DFT results

AgScO$_2$ (C2/m) by BEEF-vdW => calculated electronic band gap 2.16 eV [lab value: AgScO2 (R-3m): optical gap 3.8 eV (powder, diffuse reflectance)]